Calculated properties

* SrLaO(OH)Se (R-3m): optB86b-vdW formation energy -2.48 eV per atom
* Hf3N4 (Pnma): DFT-r2SCAN bulk modulus 207 GPa [lab value: Hf3N4 (cubic Th3P4 type, I-43d): bulk modulus 250 GPa (approximate, preliminary, pressure derivative fixed at 4)]
* BaSr(O2)2 (C2/m): an estimate of Ce³⁺'s light (r2SCAN+U ΔSCF and a learned potential's force constants, scaled to measurement) estimated energy of Ce³⁺'s 5d-4f emission 2.70 eV
* inverse perovskite Sr3SnO: r2SCAN+rVV10 elongation of the equilibrium shape 1, flatness of the equilibrium shape 1, mean surface energy of the equilibrium shape 0.88 J/m², formation energy of a 5 nm particle -1.558 eV per atom, sphericity of the equilibrium shape 0.96
* RaAg2GeS4 (100) (I222): r2SCAN+rVV10 ionization potential 5.14 eV
* CrIn2SnAs4 (102) (I-42m): r2SCAN+rVV10 surface energy 0.72 J/m²
* BeSe (P42/mnm), (301) surface: DFT-r2SCAN surface energy 0.43 J/m²
* BaHgTe2 (I4/mcm): DFT-HSE06 calculated band gap 1.11 eV
* ZnSeO4 (Pnma): r2SCAN+rVV10 net magnetic moment 0.00 μB per atom
* CdZnAsI (Pna21): r2SCAN+rVV10 shear modulus 14 GPa, Young's modulus 36 GPa
* Ta2Te2O11 (Pnma): DFT-r2SCAN shear modulus 96 GPa, Young's modulus 228 GPa
* BaSrSiO4 (P212121): DFT-HSE06 calculated least direct gap 6.62 eV, calculated band gap with spin-orbit coupling 6.62 eV
* KMgHfF7 (Cmcm): DFT-HSE06 calculated band gap 9.11 eV
* AlZr3Si2Se3 (P2_1/m): DFT-r2SCAN density 5.77 g/cm³, energy above competing phases 37 meV/atom, cohesive energy 5.31 eV/atom, states at Fermi level 0.20 per eV per atom
* Ni17Rh2O20 (P-1): r2SCAN+U net magnetic moment 0.00 μB per atom
* Zr5Zn4 (Im-3m): DFT-r2SCAN formation energy -0.23 eV per atom
* Pb2HfO6 (Pbcn), (010) surface, against: Si: HSE06, as a correction to r2SCAN+rVV10 ionisation energy by HSE06 8.17 eV, electron affinity by HSE06 6.09 eV
* Ca9Sn7Se16 (Pm-3n): r2SCAN+rVV10 volume 26.5 Å³ per atom
* KYMgCdSe2S2 (R3m), P on S's site: r2SCAN, against HSE06's band edges defect's acceptor level, above the valence-band top 0.95 eV, defect's deepest level, from the nearer band edge 0.95 eV
* Cs2SrP2O6 (R-3m): DFT-r2SCAN net magnetic moment 0.00 μB per atom
* Bi2Cd3I12 (P-31m): DFT-r2SCAN density 5.33 g/cm³, energy above competing phases 3 meV/atom, cohesive energy 1.98 eV/atom
* Ni2CuAl (P4/mmm): DFT-r2SCAN bulk modulus 188 GPa
* Pt2ZnAl (001) (P4/mmm): r2SCAN+rVV10 surface energy 1.76 J/m²
* ferroelectric orthorhombic ZrO2 (100): DFT-r2SCAN (remark: perhaps lowered by a distortion) surface energy 1.45 J/m² [lab value: ZrO2 (monoclinic, P21/c): mean surface energy 2.9 J/m² (surface enthalpy, hydrated surface, averaged over facets, calorimetry on nanoparticles)]
* CuInTeS (11-1) (Cc): r2SCAN+rVV10 surface energy 0.55 J/m²
* La2Bi9SnO2Se7 (Cm): r2SCAN+rVV10 density 7.84 g/cm³, energy above competing phases 120 meV/atom, cohesive energy 3.73 eV/atom, states at Fermi level 0.15 per eV per atom
* TlBi4V5W4O32 (P1): r2SCAN+rVV10 shear modulus 46 GPa, Young's modulus 115 GPa
* delafossite AgAlO2 (R-3m): DFT-r2SCAN volume 11.0 Å³ per atom [lab value: AgAlO2 (P63/mmc): volume 11.09 Å³/atom (diffraction)]
* Ce2CuGa3 (P6/mmm): DFT-r2SCAN density 6.90 g/cm³, energy above competing phases 27 meV/atom, cohesive energy 3.97 eV/atom, states at Fermi level 0.99 per eV per atom
* Zr3Ta6C8 (P-31m): DFT-r2SCAN shear modulus 185 GPa, Young's modulus 448 GPa
* NaCaPd8Al2 (102) (P4/nmm): DFT-r2SCAN surface energy 1.25 J/m²
* Lu2SnS4 (Fd-3m): DFT-HSE06 calculated least direct gap 2.05 eV